Simulation summary

1. Ba2SrSeO6 [Fm-3m]: hybrid DFT (HSE06) atomic volume 14.6 Å3/atom
2. rock-salt SrO [Fm-3m], [110] axis strained uniaxially by +0.5%: PET-OMAD-S (machine-learned potential) atomic volume 16.9 Å3/atom; vs expt.: unstrained SrO (Fm-3m): volume 14.99 Å³/atom (diffraction)
3. KNa2PO4 [I-42m]: DFT (r2SCAN) atomic volume 13.8 Å3/atom
4. Cu3Au-type MnPt3: PET-OMat-S (machine-learned potential) atomic volume 15.1 Å3/atom; vs expt.: volume 14.80 Å³/atom (diffraction)
5. trigonal CTiV [P-3m1], (4+4) SL: PET-MAD-S 1.6 (machine-learned potential) atomic volume 11.9 Å3/atom
6. hexagonal TiN [P63/mmc], initial structure: NiAs type: GFN1-xTB (tight binding) atomic volume 9.7 Å3/atom; vs expt.: TiN (Fm-3m): volume 9.49 Å³/atom (diffraction)
7. Sr3Lu4O9 [R3]: DFT (PBEsol) atomic volume 15.1 Å3/atom
8. trigonal HfV3Ga2N2 [P3m1]: SevenNet-0 (machine-learned potential) atomic volume 12.9 Å3/atom
9. tetragonal Ge3Si [P-4m2], at a pressure of 8 GPa: PET-MAD-S 1.6+D3(BJ) (machine-learned potential) atomic volume 20.0 Å3/atom
10. VTaGe4 [C2/m], at 5 GPa: DFT (PBEsol) atomic volume 14.7 Å3/atom
11. MgSc2Rh [P4mm], at 6 GPa: DFT-LDA (remark: doubtful) atomic volume 17.6 Å3/atom
12. tetragonal SiO2 [I-42d]: SCAN+rVV10 atomic volume 14.6 Å3/atom; vs expt.: SiO2 (P3221): volume 12.55 Å³/atom (diffraction)
13. monoclinic Cd5NiO6 [C2/m]: DFT (PBEsol) atomic volume 12.2 Å3/atom
14. rhombohedral Sn2Ge2STe3 [R3m], +1.5% isotropic strain within the (0001) plane: PET-OMat-S (machine-learned potential) atomic volume 29.2 Å3/atom
15. orthorhombic Y2Ni2Ga [Immm]: hybrid DFT (HSE06) atomic volume 18.4 Å3/atom
16. orthorhombic PtGe2 [Pnnm], [001] axis strained uniaxially by +2.4%: HSE12 atomic volume 17.6 Å3/atom; vs expt.: unstrained PtGe2 (Pnnm): volume 17.39 Å³/atom (diffraction)